SmBiW2O9 in Pnma by HSE06+D3 (remark: 4f levels left out) => calculated min. direct gap 4.51 eV
Zn3In2S6 in P3m1 by r²SCANh => calculated min. direct gap 0.77 eV; vs measured: band gap = 2.8 eV (optical absorption)
galena (lead sulphide) in No. 225, cell and ions relaxed in r2SCAN+rVV10 by QSGW => calculated min. direct gap 1.07 eV; vs measured: smallest direct gap = 0.41 eV (rocksalt, 300 K, direct)
chalcopyrite copper aluminium diselenide in No. 122, geometry: r2SCAN by DD-r²SCANH with spin-orbit coupling => calculated min. direct gap 2.48 eV; vs measured: band gap = 2.67 eV (chalcopyrite)
CsTmZnTe3 in Cmcm by B3LYP (remark: 4f levels left out) => calculated min. direct gap 2.59 eV
tetragonal CsPb2Br5 in I4/mcm, on the r2SCAN+rVV10 structure by QSGW with the vertex => calculated min. direct gap 5.70 eV
α-Bi<sub>2</sub>O<sub>2</sub>(SeO<sub>3</sub>) by r²SCANh => calculated min. direct gap 4.25 eV
BaLa<sub>2</sub>In<sub>2</sub>S<sub>7</sub> in No. 55, geometry: r2SCAN by HISS => calculated min. direct gap 2.63 eV